Calculated properties

r²SCAN+rVV10 gives Ru2AgP3 [Pm, No. 6] a mean atomic volume of 15 A^3/atom.
DFT (r2SCAN) gives Ce2MnN3 [Immm] a mean atomic volume of 14 A^3/atom. When it is measured, the volume is 13.41 Å³/atom (diffraction).
DFT (r2SCAN) predicts that CuGaSi2 [I4/mmm, No. 139] has a mean atomic volume of 16 A^3/atom.
DFT (r2SCAN) gives AuGaZrO4 [C2/m, No. 12] a mean atomic volume of 13 A^3/atom.
r²SCAN+rVV10 gives RhSiSb [C2/m] a mean atomic volume of 19 A^3/atom.
DFT (r2SCAN) gives hP6-tungsten diboride a mean atomic volume of 10 A^3/atom. As measured, WB2 (P6/mmm) has a volume of 8.03 Å³/atom (diffraction).
r²SCAN+rVV10 gives chromium(II) iodide (CrI2) [I4_1/amd, No. 141] a mean atomic volume of 33 A^3/atom. Measurements on CrI2 (Cmc21) find a volume of 33.43 Å³/atom (diffraction).
r²SCAN+rVV10 gives Na2VCoH6 [Fm-3m, No. 225] a mean atomic volume of 9 A^3/atom.
DFT (r2SCAN) gives CaMgBe4P4 [P2/m, No. 10] a mean atomic volume of 15 A^3/atom.
DFT-PBEsol predicts that Ti2RuAl [P4/mmm, No. 123] has a mean atomic volume of 15 A^3/atom.
DFT (r2SCAN) gives Zn3N2 [Pmma] (no spin) a mean atomic volume of 12 A^3/atom.
DFT (r2SCAN) gives Os2FeSi [Fm-3m, No. 225] a mean atomic volume of 13 A^3/atom.